Compound & Space group & Case & Method & Remark & Electron affinity [eV] & experiment \\
\hline
corundum-type In2O3 & R-3c & (10-11) surface, 6.9 Å film & GGA-PBE & - & 6.22 & In2O3 (Ia-3): electron affinity 4.3 eV \\
(010) GaAl3PAs3 surface & Cm & film thickness 6.0 Å & GGA-PBE & - & 4.98 & - \\
CsLiTeO4 & I-4 & (100) surface, 6.0 Å film & HSE06@PBE & - & 2.74 & - \\
zinc-blende ZnS & F-43m & (110) surface, 3.9 Å film & PBEsol+D3 & - & 3.00 & electron affinity 3.8 eV ((110) face, photoemission ionisation energy minus band gap) \\
hafnium titanate (HfTiO4) & P-42_1m & (100) face, film thickness 9.5 Å & GGA-PBEsol & - & 4.76 & - \\
α-PbO & P4/nmm & sheet, 2 layers & LDA & - & 2.88 & - \\
potassium iodide (KI) & Pm-3m & (110) face, film thickness 15.4 Å & optB86b-vdW & - & 2.21 & KI (Fm-3m): electron affinity 1.1 eV \\
stishovite (silica) & P4_2/mnm & (101) face, film thickness 9.0 Å & PBE+D4 & - & 3.37 & SiO2 (amorphous): electron affinity 0.9 eV (300 K, approximate) \\
GeBi2S2Te2 & - & Se_S defect (6-fold site) in a sheet, 1 of 8 replaced & GGA-PBEsol & doubtful & 5.19 & - \\
(100) orthorhombic strontium stannate surface & Pnma & film thickness 11.6 Å & GGA-PBEsol & - & 4.72 & - \\
Bi3SbTe6 & - & neutral Te vacancy (site 1 of 6) in a sheet, 20-atom cell & PBEsol+D3(BJ) & - & 4.47 & - \\
InGa5Se4S2 & Cm & 2D slab, 1 monolayer & PBE+D3(BJ) & doubtful & 3.91 & - \\